DFT results

With r²SCAN, we obtain for a (10$\bar{1}$0)-oriented surface of aurihydrargyrumite (Au$_{6}$Hg$_{5}$) a specific surface energy of 0.63 J/m^2.
Calculations on hexagonal rubidium magnesium fluoride with r²SCAN yield a heat of formation of -3.56 eV per atom.
Calculations on AlTe8Se7O32 (space group P1) with r2SCANh (remark: the magnetic order is undecided) yield a magnetic moment per atom of 0.02 Bohr magnetons per atom.
With r²SCAN, we obtain for β-zinc phosphate (space group P2$_{1}$/c, monoclinic) a rigidity modulus of 34 GPa and a Young's modulus of 89 GPa.
Calculations on Zr2Ir6B (space group Fm-3m) with r²SCAN yield a rigidity modulus of 154 GPa and a Young's modulus of 392 GPa.
With r²SCAN, we obtain for the (103) surface of LiNi2O4 (space group Imma) (remark: may be polar) a specific surface energy of 1.39 J/m^2.
With r2SCANh, we obtain for YBi24Ga7O48 (space group Cm) a computed direct gap E$_{g}$^dir of 3.39 eV, a computed electronic band gap E$_{g}$ with SOC included of 3.00 eV and a calculated density of 8.45 g/cm3.
Calculations on the barium scandium oxide Ba$_{2}$Sc$_{2}$O$_{5}$ (space group Ima2, orthorhombic) with r²SCAN yield a volume of 16.3 Å³/atom.
With r²SCAN, we obtain for Cu$_{2}$CdSiTeS$_{3}$ (space group Cm, monoclinic) a volume of 21.1 Å³/atom.
Calculations on the copper mercury aluminum telluride CuHg$_{2}$AlTe$_{4}$ (space group Pmn2$_{1}$, orthorhombic) with r2SCAN+rVV10, without spin-orbit coupling, averaged at 300 K, over all directions yield a mean hole effective mass m$_{h}$* of 0.75 mₑ.
Calculations on TcFe$_{5}$Al$_{4}$ intermetallic (space group P4/mmm, tetragonal) with r²SCAN yield a maximum local moment m$_{max}$ of 2.69 μB, a saturation magnetic polarisation J$_{s}$ of 0.00 T, a magnitude of the spin polarisation P at the Fermi energy of 0.00 % and a ferromagnetic stabilization energy relative to the lowest competing magnetic order of -120 meV per magnetic atom.
Calculations on layered perovskite lanthanum dititanate (space group P2$_{1}$, monoclinic) with r²SCAN yield a bulk elastic modulus of 145 GPa.
With GGA-PBEsol, we obtain for a (210)-oriented surface of Hf$_{4}$NiGa intermetallic (space group P4/mcc, tetragonal) (non-spin-polarized) a specific surface energy of 2.14 J/m^2.
With r2SCAN+rVV10, we obtain for the barium rhodium arsenide BaRhAs (space group P6$_{3}$/mmc, hexagonal) a computed band gap of 0.00 eV.
Calculations on a (010)-oriented surface of Sr$_{5}$Al$_{10}$Si$_{14}$O$_{48}$ (space group P1, triclinic) with r²SCAN (remark: perhaps lowered by a distortion) yield a specific surface energy of 1.45 J/m^2.
Calculations on Ag2Au3 (space group P4/m) with r²SCAN yield a volume of 17.4 Å³/atom.
With r2SCAN+rVV10, we obtain for a neutral O-site vacancy in bismuth gallium oxide BiGaO$_{3}$ (space group R3c, rhombohedral) (O-rich) a defect formation enthalpy ΔH$_{f}$ of 4.74 eV.
With r2SCAN+rVV10, we obtain for Sr$_{2}$RhCu intermetallic (space group R3m, rhombohedral) a calculated density of 4.64 g/cm3, a formation energy ΔE$_{cp}$ relative to the most competing phases of -19 meV atom⁻¹, a cohesive energy of 3.64 eV per atom and an electronic DOS g(E$_{F}$) of 0.59 per eV per atom.
Calculations on the (001) surface of perovskite NaSbO3 (space group Pnma) with r²SCAN yield a specific surface energy of 1.39 J/m^2.
With r2SCAN+rVV10, we obtain for NaBi5Ta4O18 (space group Cm) a smallest energy separation to the next band among states near the valence band maximum of 0.11 eV, a minimum eigenvalue of the hole effective-mass tensor of 1.86 mₑ, a largest principal effective mass of holes of 33.47 mₑ, a depth of the highest opposite-spin valence state below the valence band maximum of 0.00 eV and an energy separation between the highest and second-highest valence bands at the VBM k-point of 0.20 eV.
With r²SCAN, we obtain for Zr$_{6}$C$_{3}$O$_{2}$ (space group C2/m, monoclinic) a Wulff shape elongation of 1, a flatness of the minimum-surface-energy crystal shape of 1.279, a relative area of the most exposed facet family in the Wulff construction of 54 %, a ⟨γ⟩_Wulff of 1.73 J/m^2, a ΔE$_{f}$ (5 nm particle) of -1.473 eV per atom and a Wulff shape sphericity Ψ of 0.85.
Calculations on HoPtGa intermetallic (space group Pnma, orthorhombic) with r²SCAN yield a heat of formation of -1.22 eV per atom.
With derived from a search for surface states (r2SCAN), we obtain for the magnesium zinc oxide MgZnO$_{2}$ (space group P3m1, trigonal) (remark: may differ on a face or cut of like energy) a surface band gap as a percentage of the bulk gap at the semi-local level of 89 %.
With r2SCAN+rVV10, we obtain for V3S4 (space group C2/m) a calculated density of 4.08 g/cm3, a cohesive energy of 5.20 eV per atom and an electronic DOS g(E$_{F}$) of 0.069 per eV per atom.
With r2SCAN+rVV10, we obtain for ZrVP (space group Pnma) a calculated density of 6.31 g/cm3, a formation energy ΔE$_{cp}$ relative to the most competing phases of -126 meV atom⁻¹, a cohesive energy of 6.06 eV per atom and an electronic DOS g(E$_{F}$) of 0.44 per eV per atom.
With r2SCAN+U, we obtain for zircon-type dysprosium chromate a volume of 13.1 Å³/atom. When DyCrO4 (I41/amd) is measured, the volume is 13.34 Å³/atom (diffraction).
With r²SCAN, we obtain for a (101)-oriented surface of scandium molybdenum silicide ScMoSi (space group Pnma, orthorhombic) (slab: large) an energy of oxygen adsorption with the regularized-restored SCAN (r²SCAN) functional of -3.22 eV.
With r²SCAN, we obtain for Y2Cu2Sn (space group Cmmm) a bulk elastic modulus of 79 GPa.
Calculations on Y2Pd5Ga5 (space group Pmmm) with r²SCAN yield a calculated density of 8.43 g/cm3, a formation energy ΔE$_{cp}$ relative to the most competing phases of 27 meV atom⁻¹, a cohesive energy of 4.38 eV per atom and an electronic DOS g(E$_{F}$) of 0.47 per eV per atom.
With the study of a defect (r2SCAN, against HSE06's band edges), we obtain for an interstitial Ga atom in calcium magnesium copper phosphide Ca$_{3}$Mg$_{2}$Cu$_{2}$P$_{4}$ (space group P$\bar{3}$m1, trigonal) an energy of formation of the defect with the Fermi energy at the gap centre, in the growth limit that favours it of 3.00 eV and an interstitial E$_{f}$ at E$_{F}$ = E$_{g}$/2 (elemental chemical potential) of 2.91 eV.
Calculations on MgZnSnO4 (space group Imma) with HSE yield a computed direct gap E$_{g}$^dir of 3.94 eV.
Calculations on the magnesium vanadium oxide Mg$_{8}$V$_{5}$O$_{16}$ (space group P$\bar{1}$, triclinic) with HSE yield a computed direct gap E$_{g}$^dir of 1.90 eV.